{"formula": "Zn2Sr2SiN4", "sg": "P21/c, #14", "xc": "r²SCAN", "calculated E_gap [eV]": 0.80}
{"formula": "Sr3Nb2O8", "sg": "R-3m", "xc": "r2SCANh", "calculated E_gap [eV]": 5.77}
{"formula": "ThZr2Se3S3", "sg": "C2/m", "xc": "r2SCAN+rVV10", "calculated E_gap [eV]": 1.43}
{"formula": "IrPaY", "sg": "Pnma, #62", "xc": "r²SCAN", "calculated E_gap [eV]": 0.00}
{"formula": "WAu2SiTe5", "sg": "P1, #1", "xc": "r2SCAN+rVV10", "calculated E_gap [eV]": 0.00}
{"formula": "Ba2HfNb4O9", "sg": "P4/mmm", "xc": "r²SCAN", "calculated E_gap [eV]": 0.00}
{"formula": "Mg2NbN3", "sg": "C2/c", "xc": "HSE", "calculated E_gap [eV]": 2.31}
{"formula": "Cs3Na2Al3TiF18", "sg": "Cm", "xc": "HSE", "calculated E_gap [eV]": 6.73}
{"formula": "Pt3MoP5", "sg": "Pnma, #62", "xc": "r2SCAN+rVV10", "calculated E_gap [eV]": 0.00}
{"formula": "AuRuTa2", "sg": "P4/mmm, #123", "xc": "r²SCAN", "calculated E_gap [eV]": 0.00}
{"formula": "AlB2-type YB2", "sg": "P6/mmm, #191", "xc": "r²SCAN", "calculated E_gap [eV]": 0.00, "experiment": "band gap = 0 eV (metallic, no gap)"}
{"formula": "monoclinic N2O4", "sg": "P21/c", "xc": "HSE", "calculated E_gap [eV]": 4.20}
{"formula": "WSb2Se5", "sg": "R3m, #160", "xc": "r2SCAN+rVV10", "calculated E_gap [eV]": 0.00}
{"formula": "Ru3Se5F2", "sg": "P21, #4", "xc": "r2SCAN+rVV10", "calculated E_gap [eV]": 0.37}
{"formula": "W3SiN5", "sg": "P-31m", "xc": "r²SCAN", "remark": "without spin-orbit coupling", "calculated E_gap [eV]": 0.00}
{"formula": "CoAl(B3O7)(OH)", "sg": "Pna21", "xc": "HSE", "calculated E_gap [eV]": 3.70}
{"formula": "BaNiC", "sg": "I4/mmm", "xc": "r²SCAN", "calculated E_gap [eV]": 0.00}
{"formula": "MnCaSiO5", "sg": "C2/c, #15", "xc": "HSE", "calculated E_gap [eV]": 3.26}
{"formula": "pre-perovskite PbTiO3", "sg": "I4/m", "xc": "G0W0 with spin-orbit coupling", "calculated E_gap [eV]": 4.06}
{"formula": "Fe3CuAl4", "sg": "I4/mmm", "xc": "GGA-PBEsol", "calculated E_gap [eV]": 0.00}
{"formula": "α-AgF2", "sg": "Pbca", "xc": "HSE", "calculated E_gap [eV]": 2.57, "experiment": "band gap = 2.2 eV (alpha-AgF2, ceramic, spectroscopic ellipsometry)"}
{"formula": "Bi2Ba6O11", "sg": "P1, #1", "xc": "r²SCAN", "calculated E_gap [eV]": 2.02}
{"formula": "CuLa2SrO5", "sg": "Pnnm, #58", "xc": "r²SCAN", "calculated E_gap [eV]": 1.20}
{"formula": "In3Pd3Mg3Sb8", "sg": "R3m, #160", "case": "no spin", "xc": "r2SCAN+rVV10", "calculated E_gap [eV]": 0.00}